As measured, FeO (R-3m) has a volume of 10.07 Å³/atom (8 K, diffraction). We ran DFT-PBE on the iron oxide FeO (space group P4_2/mmc, tetragonal) (remark: not the ground state) and found that its volume is 10 Å³/atom.
When HfTi2N3 (space group P-3m1) is calculated with PET-MAD-S 1.6 (machine-learned potential), the volume is 10 Å³/atom.
We ran PBE+D3(BJ) on BiSb3Se2Te4 (space group Pm, monoclinic) and found that its volume is 30 Å³/atom.
When ordered InP0.6Sb0.4 (space group R3m, rhombohedral) is calculated with DFT-PBEsol, the volume is 29 Å³/atom.
When the tin sulfide SnS2 (space group Pa-3, cubic) is calculated with optB88-vdW, the volume is 22 Å³/atom.
We ran PET-MAD-S 1.6 (machine-learned potential) on ordered ZnS0.5Te0.5 (space group P3m1, trigonal) and found that its volume is 24 Å³/atom.
We ran PET-MAD-S 1.6 (machine-learned potential) on the yttrium scandium nitride YSc5N6 (space group P2/m, monoclinic) and found that its volume is 12 Å³/atom.
When the bismuth silicide Bi7Si (space group Pm-3m, cubic) is calculated with PET-OMat-S (machine-learned potential), the volume is 33 Å³/atom.